{"compound": "Ni5SiTe2", "space_group": "I4/mmm", "system": "(001) surface, no spin", "method": "r2SCAN+rVV10", "work function [eV]": 4.25}
{"compound": "monoclinic BiO3V", "space_group": "No. 14", "method": "HSE06, on the structure from r2SCAN+U", "electronic permittivity": 6.53}
{"compound": "hexagonal Ir3RuTm2", "space_group": "No. 194", "method": "r2SCAN", "volume [Å³ per atom]": 17.3}
{"compound": "orthorhombic AlNb6Ta", "space_group": "No. 25", "method": "r2SCAN with the coupling to phonons", "Sommerfeld coefficient γ in r2SCAN [mJ/(mol K²)]": 25.79}
{"compound": "orthorhombic Ca3N3Os", "space_group": "No. 63", "method": "r2SCAN", "bulk modulus [GPa]": 96}
{"compound": "Ag2CdGeS4", "space_group": "I-42m", "system": "temperature: 300", "method": "r2SCAN", "lattice thermal conductivity along c at 300 K by the Boltzmann equation in r2SCAN [W/(m K)]": 0.47}
{"compound": "trigonal HgSe4", "space_group": "No. 152", "system": "temperature: 600, bands: hse06, carriers: electrons, doping: 19", "method": "phonons at Γ and the response to a field (r2SCAN+rVV10)", "static permittivity, as AMSET was given it": 14.9, "polar phonon's effective energy [meV]": 12}
{"compound": "hexagonal B6NbTiV", "space_group": "No. 187", "system": "spin-orbit: if heavy", "method": "r2SCAN", "phonon-limited resistivity at 300 K along the best direction in r2SCAN, with any correction for spin-orbit coupling [μΩ cm]": 9.17, "ratio of the highest to the lowest resistivity by direction in r2SCAN, with any correction for spin-orbit coupling": 1.01, "phonon-limited resistivity at 77 K by Ziman's formula [μΩ cm]": 0.56, "rise of the phonon-limited resistivity with temperature at 300 K in r2SCAN, with any correction for spin-orbit coupling [% per K]": 0.475, "Drude lifetime of the electrons at 300 K in r2SCAN, with any correction for spin-orbit coupling [fs]": 15.3, "plasma energy in r2SCAN, with any correction for spin-orbit coupling [eV]": 5.87}
{"compound": "tetragonal O3PbV", "space_group": "No. 87", "method": "r2SCAN+U", "volume [Å³ per atom]": 14.3, "measured": "O3PbV (P4mm): volume = 13.49 Å³/atom (293 K, diffraction)"}
{"compound": "rhombohedral AsK3La2S2", "space_group": "No. 166", "method": "r2SCAN", "magnetic moment [μB per atom]": 0.00}
{"compound": "full-Heusler LiPd2Si", "system": "spin-orbit: if heavy", "method": "r2SCAN", "logarithmic mean energy of the phonons that couple in r2SCAN, with any correction for spin-orbit coupling [meV]": 13.6, "London penetration depth without defects in r2SCAN, with any correction for spin-orbit coupling [nm]": 31, "coherence length without defects in r2SCAN, with any correction for spin-orbit coupling [nm]": 767, "spread of the superconducting gap over the Fermi surface in r2SCAN, with any correction for spin-orbit coupling [%]": 71, "product of λ and the phonons' mean square energy in r2SCAN, with any correction for spin-orbit coupling [meV²]": 192}
{"compound": "AsCV2 MAX phase", "method": "r2SCAN", "volume [Å³ per atom]": 11.8}
{"compound": "hexagonal Al2Be3Fe", "space_group": "No. 194", "method": "r2SCAN", "volume [Å³ per atom]": 10.5}
{"compound": "rhombohedral Ga2P2Sr", "space_group": "No. 166", "method": "r2SCAN", "shear modulus [GPa]": 49, "Young's modulus [GPa]": 119}
{"compound": "tetragonal PaSiTe", "space_group": "No. 139", "method": "r2SCAN+rVV10", "formation energy [eV per atom]": -0.79}
{"compound": "Al2SnSi2O8", "space_group": "C2/c", "method": "r2SCAN", "shear modulus [GPa]": 29, "Young's modulus [GPa]": 78}
{"compound": "nickeline (AsNi)", "space_group": "No. 194", "method": "the RPA on formation and cohesion (on r2SCAN's orbitals)", "cohesive energy by the RPA [eV per atom]": 3.80}
{"compound": "hexagonal Ba3IrN3", "space_group": "No. 176", "method": "r2SCAN", "formation energy [eV per atom]": -0.62}
{"compound": "YZr2N3", "space_group": "P4/nmm", "system": "(001) surface", "method": "r2SCAN", "work function [eV]": 1.80}
{"compound": "monoclinic BiCuO2", "space_group": "No. 11", "system": "temperature: 300, mass of: Bi, mass: 75.0", "method": "Boltzmann equation in PET-MAD, on a structure that the potential relaxed and DFT didn't, with Bi's mass set to 75", "mean lattice thermal conductivity at 300 K by the Boltzmann equation in a learned potential, with one element's mass changed [W/(m K)]": 5.08, "lattice thermal conductivity in its best direction at 300 K by the Boltzmann equation in a learned potential, with one element's mass changed [W/(m K)]": 6.29, "lattice thermal conductivity in its worst direction at 300 K by the Boltzmann equation in a learned potential, with one element's mass changed [W/(m K)]": 3.25, "ratio of the best direction's lattice thermal conductivity to the worst's at 300 K by the Boltzmann equation in a learned potential, with one element's mass changed": 1.93, "mean lattice thermal conductivity with one isotope of each element at 300 K by the Boltzmann equation in a learned potential, with one element's mass changed [W/(m K)]": 5.10, "mean width of the phonons, as a share of their frequency, at 300 K by the Boltzmann equation in a learned potential, with one element's mass changed [%]": 3.81}
{"compound": "tetragonal Ru3Si4Zn", "space_group": "No. 118", "method": "HSE06", "computed band gap [eV]": 0.90}
{"compound": "elpasolite-type AgCs2F6In", "method": "r2SCAN, at 300 K with vibrations", "volume at 300 K with vibrations by r2SCAN [Å³ per atom]": 18.95}
{"compound": "NaMgBr3", "space_group": "R-3", "method": "HSE06", "frequency of the strongest Raman line in HSE06 [cm⁻¹]": 149, "scattering efficiency of the strongest Raman line above 50 cm⁻¹ in HSE06 [10⁻⁹ per cm and steradian]": 24.9, "scattering efficiency of all the Raman lines above 50 cm⁻¹, longitudinal ones aside, in HSE06 [10⁻⁹ per cm and steradian]": 52.3, "share of the strongest Raman line in the spectrum's area, in HSE06 [%]": 48, "highest vibration at Γ, without the longitudinal shift, in HSE06 [cm⁻¹]": 267}
{"compound": "orthorhombic GaNbSi", "space_group": "No. 63", "method": "r2SCAN+D4", "density [g/cm³]": 6.92, "energy above competing phases [meV/atom]": -2, "states at Fermi level [per eV per atom]": 0.22}
{"compound": "cubic Na3O12Re4", "space_group": "No. 204", "method": "r2SCAN", "density [g/cm³]": 7.57, "energy above competing phases [meV/atom]": 25, "cohesive energy [eV/atom]": 5.41, "states at Fermi level [per eV per atom]": 0.33}
{"compound": "hexagonal DyGaMg", "space_group": "No. 189", "method": "r2SCAN", "remark": "4f moments left out", "magnetic moment [μB per atom]": 0.00}
{"compound": "cubic Ga12K4P6Sb4Zn", "space_group": "No. 217", "system": "temperature: 300", "method": "Boltzmann equation in r2SCAN", "mean lattice thermal conductivity at 300 K by the Boltzmann equation in r2SCAN [W/(m K)]": 1.90, "lattice thermal conductivity in its worst direction at 300 K by the Boltzmann equation in r2SCAN [W/(m K)]": 1.90, "ratio of the best direction's lattice thermal conductivity to the worst's at 300 K by the Boltzmann equation in r2SCAN": 1.00, "mean width of the phonons, as a share of their frequency, at 300 K by the Boltzmann equation in r2SCAN [%]": 2.10, "share of the lattice thermal conductivity that is tunnelling between modes at 300 K by the Boltzmann equation in r2SCAN [%]": 12.18}
{"compound": "rhombohedral AlCoFe4Si4", "space_group": "No. 160", "method": "PBEsol", "volume [Å³ per atom]": 10.3}
{"compound": "tetragonal Ge4MgTe5", "space_group": "No. 79", "method": "r2SCAN+rVV10", "formation energy [eV per atom]": -0.21}
{"compound": "trigonal SSe", "space_group": "No. 154", "method": "vdW-DF-cx", "magnetic moment [μB per atom]": 0.00}
{"compound": "CuMgO2", "space_group": "Cmme", "method": "HSE06", "remark": "without scattering by spins", "lattice thermal conductivity along a at 300 K by the Boltzmann equation in HSE06 [W/(m K)]": 17.02, "lattice thermal conductivity along b at 300 K by the Boltzmann equation in HSE06 [W/(m K)]": 18.51, "lattice thermal conductivity along c at 300 K by the Boltzmann equation in HSE06 [W/(m K)]": 16.88, "mean lattice thermal conductivity with one isotope of each element at 300 K by the Boltzmann equation in HSE06 [W/(m K)]": 17.95, "lattice thermal conductivity in its best direction at 300 K by the Boltzmann equation in HSE06 [W/(m K)]": 18.51}
{"compound": "cubic As6Mg4Rh7", "space_group": "No. 229", "method": "r2SCAN", "density [g/cm³]": 7.98, "energy above competing phases [meV/atom]": -71, "cohesive energy [eV/atom]": 4.35, "states at Fermi level [per eV per atom]": 0.33}